DFT results

GGA-PBEsol predicts that a nanosheet of BiSbTe3 (uniaxial strain εxx = +1%, x ∥ shortest lattice vector) has a harmonic mean of the directional hole effective masses of 0.461 m0, a strain energy of 0.487 meV atom⁻¹ and a uniaxial stress as force per unit width (positive for tension) of 0.556 N/m.
GGA-PBEsol gives Hf2Mn3Ni [R-3m, no. 166] an atomic volume of 13.4 Å³ per atom.
vdW-DF-cx predicts that NaLi2Rh3S6 [R-3, no. 148] (under uniaxial strain of +1.6% in the [0001] direction, other dimensions fixed) has an electron effective mass of 0.39 m0.
DSH predicts that C6H6N2O2Te [P-1] has a calculated band-gap energy of 4.26 eV.
GGA-PBEsol gives La3Co2NiSn3 [P-62m, no. 189] a lowest zone-center optical phonon frequency (negative if imaginary) of 83.48 cm⁻¹.
OFR2 gives HfZr2In [P4/mmm] an atomic volume of 21.5 Å³ per atom.
GGA-PBEsol predicts that Mo3Pt4Co [Cmm2, no. 35] (remark: without LO-TO splitting) has an ω_max(Γ) of 221 cm⁻¹.
r²SCAN gives WMnGaC [P-6m2, no. 187] (remark: doubtful) a formation enthalpy of -0.05 eV atom⁻¹.
r²SCAN gives TaMoSi2C4 [P3m1] (at 6 GPa) a density of states N(E) averaged over approximately EF ± 0.2 eV of 0.380 states/eV per atom.
When unstrained Ta2O5 (Amm2) is measured, the band gap is 4.0 eV (powder, diffuse reflectance). evGW0@r²SCAN gives B-Ta2O5 (+0.75% uniaxial deformation along [100]) a calculated lowest direct bandgap of 5.118 eV.
DFT-LDA predicts that PtIn2SnO6 [R3] has a formation enthalpy of -1.53 eV atom⁻¹.
DD-RSH-CAM predicts that C5H12S4 [I-4] has a calculated lowest direct bandgap of 7.449 eV.